DFT results

Task: estimate the r2SCAN meta-GGA result for InCu₃ [P-6m2].
Answer: mean atomic volume 14.5 Å^3/atom

Task: estimate the r2SCAN meta-GGA result for Ti₂InN [R3m].
Answer: mean atomic volume 14.3 Å^3/atom

Q: What does PET-OMAD-S+D3(BJ) (machine-learned potential) give for In₃GaP₃As [Pm] ((001) plane strained biaxially by -2.25%)?
A: The mean atomic volume is 23.3 Å^3/atom.

Q: What does r2SCAN meta-GGA give for RbAgCdTe₂ [I-4m2]?
A: The mean atomic volume is 32.7 Å^3/atom.

Q: What does BEEF-vdW give for Fe₂CoGe [P4/mmm]?
A: The mean atomic volume is 11.9 Å^3/atom.

Q: What does GGA-PBEsol give for Mg₃Mn₃Se₄Te₂ [P3m1] (remark: not the ground state)?
A: The mean atomic volume is 27.3 Å^3/atom.

Q: What does MACE-MPA-0 (machine-learned potential) give for Ba₂TlInBr₅Cl [P1]?
A: The mean atomic volume is 44.1 Å^3/atom.

Task: estimate the GGA-PBEsol result for cubic antiperovskite Ba₃SnO.
Answer: mean atomic volume 31.3 Å^3/atom
When it is measured, the volume is 32.34 Å³/atom (diffraction).

Q: What does HSE12s give for Hf₃N [P6₃22]?
A: The mean atomic volume is 17.5 Å^3/atom.

Q: What does r2SCAN meta-GGA give for Fe₃Al₂Pb [P-6m2]?
A: The mean atomic volume is 16.4 Å^3/atom.

Q: What does rev-vdW-DF2 give for Cu₂ZnGeS₂Te₂ [Fmm2] (at a pressure of 4 GPa)?
A: The mean atomic volume is 22.2 Å^3/atom.

Q: What does SevenNet-l3i5 (machine-learned potential) give for bismuth(III) selenide [P-42₁c]?
A: The mean atomic volume is 35.3 Å^3/atom.
As measured, Bi2Se3 (R-3m) has a volume of 28.38 Å³/atom (diffraction).

Q: What does r²SCAN+SOC give for LaZn3 [Pmmn]?
A: The mean atomic volume is 20.8 Å^3/atom.

Q: What does GGA-PBEsol give for FrPdH₂ [Cmcm]?
A: The mean atomic volume is 22.2 Å^3/atom.

Q: What does PET-OMat-S (machine-learned potential) give for CoBi2O6 [P-31m]?
A: The mean atomic volume is 13.3 Å^3/atom.

Q: What does PET-OMat-S (machine-learned potential) give for LaInS₃ [Pnma]?
A: The mean atomic volume is 23.9 Å^3/atom.